{"compound": "β-FeB", "space_group": "Pnma", "method": "DFT (LDA)", "remark": "doubtful: it includes the strain energy of another functional's geometry", "formation energy [eV/atom]": -0.4, "observed": "formation enthalpy = -71.2 kJ/mol (powder, 298 K)"}
{"compound": "gamma-titanium monoaluminide", "system": "In substituting for Al, 1 in every 16 substituted", "method": "DFT-PBEsol", "density of states within about 0.4 eV of the Fermi level [states/eV per atom]": 0.861}